Compound  Space group  System  Method  Remark  Result  experimental value
Zr2CN  R-3m  -  r2SCAN meta-GGA  -  surface energy of the most stable facet and termination in the N-rich limit 1.63 J m⁻²; work function Φ for the most stable facet and termination at the N-rich limit 2.75 eV  -
Ti3HfBa4O12  I4mm  -  r2SCAN meta-GGA  -  lowest antisite pair formation energy 0.06 eV  -
wurtzite zinc monoxide  -  -  HSE06 hybrid DFT  -  theoretical band gap 2.55 eV  band gap 3.3 eV (adamantine, 300 K)
TiTe3  P21/m  (100) surface  r2SCAN+rVV10  -  γ_surf 0.26 J m⁻²  -
HfZr4C4  P-1  -  r2SCAN meta-GGA  -  heat of formation -0.97 eV atom⁻¹  -
CuSr15Ge16O48  I4mm  -  r2SCAN meta-GGA  the magnetic order is undecided  maximum on-site magnetic moment 0.63 Bohr magnetons; magnetisation μ0M 0.01 T; min(E_non-FM) − EFM 0.0 meV per magnetic atom  -
Al2MgSe2S2  R-3m  sulfur interstitial  the study of a defect in DD-RSH-CAM (with r2SCAN+rVV10's lattice and size correction)  -  DD-RSH-CAM donor ionization energy 2.85 eV; DD-RSH-CAM acceptor transition level of the defect relative to the valence band maximum 2.85 eV; DD-RSH-CAM depth of the defect's deepest level from the nearer band edge 1.15 eV  -
HoVO4  I41/a  -  HSE06 hybrid DFT  4f levels left out  theoretical direct gap Eg^dir 4.32 eV; theoretical energy gap including spin-orbit interaction 4.31 eV  HoVO4 (I41/amd): band gap 3.79 eV (optical absorption)